DFT results

DFT (r2SCAN) gives BeGe20Si10N40 (100) in Pm (remark: may be polar) a surface energy γ of 1.78 J/m2. DFT (r2SCAN) gives HfCoAs in Pnma a volume per atom of 14.6 A^3/atom. DFT (r2SCAN) gives Na5WSbS8 in P-4 a volume per atom of 24.6 A^3/atom. r2SCAN+rVV10 gives α-GeSe in Pnma (no spin) a calculated VBM–CBM gap of 1.03 eV. Experimentally, GeSe (Pnma) has a band gap of 1.0 eV (single crystal, optical absorption). DFT (r2SCAN) predicts that MgZn5BeAl10GeO24 in Cm has a bulk modulus B of 208 GPa. DFT (r2SCAN) predicts that Zr7Ni4As8 in Pm has a formation energy of -1.04 eV/atom. r2SCAN+rVV10 predicts that NaBa3Hf3O8F3 in P4/nmm (spin polarization neglected) has a volume per atom of 14.5 A^3/atom. DFT (r2SCAN) predicts that Ag8V7PoF48 in C2/m has a volume per atom of 15.3 A^3/atom. DFT (r2SCAN) predicts that Sc3Zr2N in P63/mmc has a calculated VBM–CBM gap of 0.00 eV. DFT (r2SCAN) gives Li2SrRuSi in Cmcm a net spin moment of 0.00 Bohr magnetons per atom. DFT (r2SCAN) gives Ru3Rh in Amm2 a density ρ of 12.46 g/cm^3, an energy above the convex hull of competing phases of 2 meV per atom, a cohesive energy per atom of 6.07 eV/atom and an electronic density of states at the Fermi level N(EF) of 0.76 per eV per atom. DFT (r2SCAN) gives Sc2Zr3N6 in C2/m a net spin moment of 0.00 Bohr magnetons per atom. hybrid DFT (HSE06) gives Ag2SeO4 in Fddd a formation energy of -0.49 eV/atom. Measurements on Ag2SeO4 (Fddd) find a formation enthalpy of -396 kJ/mol, or -0.5863 eV/atom (298.15 K). DFT (r2SCAN) predicts that MnFe6Co (102) in P4/mmm has a surface energy γ of 2.50 J/m2. r2SCAN+rVV10 gives Cs3SbO in P-4m2 a formation energy of -1.02 eV/atom. DFT (r2SCAN) gives Ru2TaO6 in P42/mnm a bulk modulus B of 261 GPa. hybrid DFT (HSE06) gives PtVO4 in I4_1md a calculated VBM–CBM gap of 2.10 eV. DFT (r2SCAN) predicts that Sc35GeN31 in P4mm has a density ρ of 4.23 g/cm^3, an energy above the convex hull of competing phases of 45 meV per atom, a cohesive energy per atom of 6.39 eV/atom and an electronic density of states at the Fermi level N(EF) of 0.20 per eV per atom. DFT (r2SCAN) predicts that NaMgZnBeScSe5 in P1 has a rigidity modulus of 32 GPa and a Young's modulus E of 81 GPa. DFT (r2SCAN) gives PbSeO4 (112) in I4_1/a a surface energy γ of 0.38 J/m2. DFT-LDA gives NaSn2As2 in R-3m a bulk modulus B of 42 GPa. r2SCAN+D4 predicts that Ga4Sb3S4 in P312 has a volume per atom of 27.3 A^3/atom. r2SCAN+rVV10 predicts that Hg2Cd3SeS4 in I-4m2 has a net spin moment of 0.00 Bohr magnetons per atom. r2SCAN+rVV10 gives Na2Ni3Ge5 (121) in Ibam (spin polarization neglected) an electron work function of 3.33 eV.